According to DFT (PBE), 1T-PtTe2 has a volume of 25.9 Å³ per atom. Experimentally, it has a volume of 24.43 Å³/atom (diffraction).
According to DFT (PBE), HoMn2CAs [Cmcm] has a lattice constant a of 3.695 Å, a lattice constant b of 10.64 Å and a lattice constant c of 7.086 Å.
At the DFT (PBE) level, NbSSe [P-3m1] (P-3m1 order with 10% unlike pairs) (remark: doubtful) shows a density of states within about 0.4 eV of the Fermi level of 0.679 states/eV per atom.
At the DFT-LDA level, a nanosheet of MoTe2 shows an ionization energy of 5.15 eV.